First-principles data

Crystal & Symmetry & Case & Method & Remark & Result & measured \\
\hline
inverse Heusler CoMn$_2$Ge & - & +1% uniaxial strain along [001] & GGA-PBEsol & doubtful & D$_{calc}$ 8.884 g/cm³; ⟨d$_{NN}$⟩ 2.447 Å; minimum first-shell distance around Co 2.447 Å; longest Co–X distance (X = first-shell neighbor) 2.447 Å; average transverse strain -0.412 % & - \\
MoFeCuMg & P4mm & - & GGA-PBEsol & - & D$_{calc}$ 7.135 g/cm³; ⟨d$_{NN}$⟩ 2.580 Å; lattice parameter a 2.649 Å; cell length c 7.948 Å; mean bond length between the Mg site and its 14 nearest neighbours 2.928 Å & - \\
cubic molybdic anhydride & - & - & GGA-PBE & - & D$_{calc}$ 4.297 g/cm³; ⟨d$_{NN}$⟩ 1.909 Å; lattice parameter a 3.817 Å; mean bond length between the Mo site and its 6 nearest neighbours 1.909 Å & MoO3 (orthorhombic, Pnma): density 4.692 g/cm³ \\
rock-salt TiN & Fm-3m & -3% uniaxial strain along [001] & GGA-PBEsol & - & D$_{calc}$ 5.644 g/cm³; ⟨d$_{NN}$⟩ 2.039 Å; minimum first-shell distance around Ti 2.039 Å; longest Ti–X distance (X = first-shell neighbor) 2.113 Å; average transverse strain 0.516 % & unstrained TiN (cubic (fcc), Fm-3m): density 5.4 g/cm³ \\
perovskite-type rubidium niobate & Amm2, No. 38 & - & GGA-PBEsol & - & D$_{calc}$ 5.595 g/cm³; ⟨d$_{NN}$⟩ 2.081 Å; lattice parameter a 3.984 Å; lattice parameter b 5.794 Å; cell length c 5.821 Å; mean bond length between the Rb site and its 11 nearest neighbours 2.864 Å & a = 3.994, b = 5.822, c = 5.865 Å (orthorhombic perovskite, single crystal, 293 K, single-crystal XRD, on the paper's own axes) \\
HfZrMoN3 & Imm2 & - & GGA-PBEsol & - & D$_{calc}$ 9.794 g/cm³; ⟨d$_{NN}$⟩ 2.032 Å; lattice parameter a 2.990 Å; lattice parameter b 3.805 Å; cell length c 12.15 Å; mean bond length between the Mo site and its 2 nearest neighbours 1.903 Å & - \\
SbNb$_2$BiO$_{10}$ & Pm, No. 6 & - & r²SCAN & - & D$_{calc}$ 5.743 g/cm³; ⟨d$_{NN}$⟩ 1.943 Å; lattice parameter a 3.875 Å; lattice parameter b 3.846 Å; cell length c 13.18 Å; cell angle beta (conventional cell) 95.40 ° & - \\
Ti4In2NO & P-3m1 & - & GGA-PBEsol & - & D$_{calc}$ 6.686 g/cm³; ⟨d$_{NN}$⟩ 2.298 Å; lattice parameter a 3.052 Å; cell length c 13.89 Å; mean bond length between the N site and its 6 nearest neighbours 2.079 Å & - \\
La$_3$Ge$_2$N$_3$O$_4$ & Immm, No. 71 & - & GGA-PBE & - & D$_{calc}$ 7.098 g/cm³; ⟨d$_{NN}$⟩ 2.147 Å; lattice parameter a 3.797 Å; lattice parameter b 3.882 Å; cell length c 21.20 Å; mean bond length between the Ge site and its 6 nearest neighbours 2.012 Å & - \\
Cu$_3$NaO$_2$ & R$\bar{3}$m, No. 166 & - & GGA-PBEsol & - & D$_{calc}$ 4.753 g/cm³; ⟨d$_{NN}$⟩ 1.882 Å; lattice parameter a 5.992 Å; cell length c 8.279 Å & - \\
GaCuF$_4$ & Cmmm, No. 65 & - & GGA-PBEsol & - & D$_{calc}$ 4.634 g/cm³; lattice parameter b 7.310 Å; cell length c 3.048 Å & - \\
SnInLiO$_4$ & Pmc2$_1$, No. 26 & - & r²SCAN & - & D$_{calc}$ 5.988 g/cm³; ⟨d$_{NN}$⟩ 1.999 Å; lattice parameter a 3.189 Å; lattice parameter b 5.137 Å; cell length c 10.31 Å; mean bond length between the Li site and its 3 nearest neighbours 1.994 Å & - \\